C8H4Br6 (P21/c): theory against experiment

### Volume
| source | value | notes |
|---|---|---|
| lab | 16.89 Å³/atom | 100 K, diffraction |
| r2SCAN+rVV10 | 16.55 Å³/atom | calculated |